DFT results

- CoCuAl (I4mm), -1.2% uniaxial strain along [110]: DFT (r2SCAN) mean transverse normal strain 0.397 %
- SnSiGe2 (P3m1), +3% biaxial strain in the (0001) plane, other dimensions held: HLE17 (remark: doubtful: the k-mesh, or the interpolation on it, may be too coarse) mean density of states in a window of roughly ±0.2 eV centred on EF 0.051 states/eV per atom
- Au2Pb5O8 (I4/mmm): MACE-MPA-0 (machine-learned potential) elastic stiffness coefficient c11 94.72 GPa, elastic stiffness coefficient c12 111.8 GPa, elastic stiffness coefficient c13 39.72 GPa, elastic stiffness coefficient c33 128.7 GPa, elastic stiffness coefficient c44 18.94 GPa
- MoSi (P213): DFT (r2SCAN) (remark: doubtful) bulk resistivity at room temperature 96 uOhm cm
- AuCuY2 (Fm-3m): hybrid DFT (HSE06) cell volume per atom 22 Å³/atom
- MoPt2-type Pt2V: DFT-PBEsol (remark: without LO-TO splitting) highest phonon wavenumber at q = 0 (without LO–TO splitting) 234 1/cm
- AgScO2 (P63/mmc), +1% biaxial strain parallel to (0001): DFT-PBEsol cell parameter a 3.221 Å, lattice constant c 12.23 Å, density 5.584 g/cm^3, mean NN distance 2.069 Å, shortest O nearest-neighbour distance 2.055 Å, first-shell O bond distance (max.) 2.113 Å
- beta-BeO, +3% biaxial strain parallel to (110): DFT-PBEsol lowest zone-center optical phonon frequency (negative if imaginary) 190.2 1/cm, mean electronic dielectric constant ε∞ 3.071, long-wavelength index of refraction (isotropic average) 1.752; vs expt.: unstrained BeO (P63mc): electronic permittivity = 2.95 (square of refractive index), refractive index = 1.724 (at 589 nm)
- PtAl5 (C2/m): hybrid DFT (HSE06) mean density of states in a window of roughly ±0.2 eV centred on EF 0.287 states/eV per atom
- Sn2Ir4Cu3 (P-3m1): MACE-MPA-0 (machine-learned potential) enthalpy of formation 0.0 eV atom⁻¹
- RbKCd2As2 (P-3m1): PET-OMAD-S (machine-learned potential) lowest zone-center optical phonon frequency (negative if imaginary) 38.86 1/cm
- Sc3SiTeSe (Imm2): DFT-PBEsol (remark: doubtful: it relaxed to a cell whose proportions differ from the given one's by over 8%) mean density of states in a window of roughly ±0.4 eV centred on EF 0.376 states/eV per atom, maximum zone-centre vibrational frequency of the computational cell 348.8 1/cm, E_mix (ref. Sc3SiSe2 and Sc3SiTe2, both Immm) 20.64 meV atom⁻¹
- CuTi5 (Cmmm): HISS cell volume per atom 16 Å³/atom
- OsMn2Si (F-43m): DFT (r2SCAN) (remark: not the ground state; doubtful: the run may have ended in a false, metastable or unconverged electronic or spin state) lowest zone-center optical phonon frequency (negative if imaginary) 161.9 1/cm
- RbSi (P3m1): r²SCAN+D3(BJ) cell volume per atom 36 Å³/atom; vs expt.: RbSi (P-43n): volume = 34.66 Å³/atom (293 K, diffraction)
- Sn4S5 (I4/m): hybrid DFT (HSE06) computed band gap Eg 0.0 eV
- SnAu3Sr2 (R-3m): DFT (r2SCAN) cell volume per atom 24 Å³/atom
- CuSr2 (I4/mmm), using the Sr2Au cell parameters: DFT (r2SCAN) direction-averaged Drude plasma frequency 4.113 eV, basal-plane Drude plasma energy ħω_p 4.035 eV, c-axis Drude plasma frequency 4.265 eV, orientation-averaged ρλ product 16.14 10⁻¹⁶ Ω m², product of resistivity and electron mean free path in the ab plane 15.68 10⁻¹⁶ Ω m², product of resistivity and electron mean free path along the c direction 17.17 10⁻¹⁶ Ω m²
- Pb3CdSn2S6 (C2/m): MS1 computed smallest direct gap 0.516 eV
- TiWC (P-3m1): PET-MAD-S 1.6 (machine-learned potential) elastic stiffness coefficient c44 77.69 GPa, Poisson's ratio (Hill) 0.283, polycrystalline longitudinal elastic wave velocity vl 5.775 km/s, polycrystalline transverse sound velocity 3.178 km/s, θD^el 452.7 K
- CuMg2Pt3 (P-3m1): DFT-PBEsol elastic stiffness coefficient c33 285.2 GPa, elastic stiffness coefficient c44 55.70 GPa, Poisson's ratio (Hill) 0.349, polycrystalline longitudinal elastic wave velocity vl 4.247 km/s, polycrystalline transverse sound velocity 2.047 km/s, θD^el 278.3 K
- Mn2YGe2 (I4/mmm): PBEsol+DMFT largest lasting magnetic moment of any d shell in the paramagnetic regime 2.203 μB, maximum instantaneous local moment of a d shell 2.779 μB
- B3N2P (I-4m2): PET-MAD-S 1.6 (machine-learned potential) elastic stiffness coefficient c44 301.5 GPa, Poisson's ratio (Hill) 0.174, calculated Vickers hardness (empirical relation) 31.66 GPa, polycrystalline longitudinal elastic wave velocity vl 12.62 km/s, polycrystalline transverse sound velocity 7.928 km/s, θD^el 1323 K
- LaAg5Ba2Se5S (Cm): DFT-PBEsol (remark: doubtful) static dielectric constant ε0 16
- ordered Ga0.5Al0.5O (R-3m), +2.4% strain along [1-100], no Poisson relaxation: DFT (r2SCAN) (remark: without LO-TO splitting) highest phonon wavenumber at q = 0 (without LO–TO splitting) 712 1/cm
- CsY2TlSe4 (P-6m2): PET-MAD-S 1.6 (machine-learned potential) B0 38 GPa
- AuAs3O8 (C2/m): hybrid DFT (HSE06) (remark: doubtful) hole effective mass (harmonic mean over directions) 5.187 m_e
- Al3Rh (Pm-3m): SCAN cell volume per atom 14 Å³/atom
- AuNiZn4 (P4/mmm): DFT-PBEsol (remark: without LO-TO splitting) highest phonon wavenumber at q = 0 (without LO–TO splitting) 214 1/cm
- ZnRbSb (F-43m): PET-OMat-S (machine-learned potential) cell volume per atom 32 Å³/atom
- Zn7S2Se2Te3 (C2/m), using the Sn7S2Se2Te3 cell parameters: DFT (r2SCAN) mean NN distance 2.425 Å, average distance from the Zn site to its 6 nearest neighbors 2.980 Å
- InLaTe2 (R3m), +1% strain applied along the [11-20] axis: SCAN0 computed smallest direct gap 2.856 eV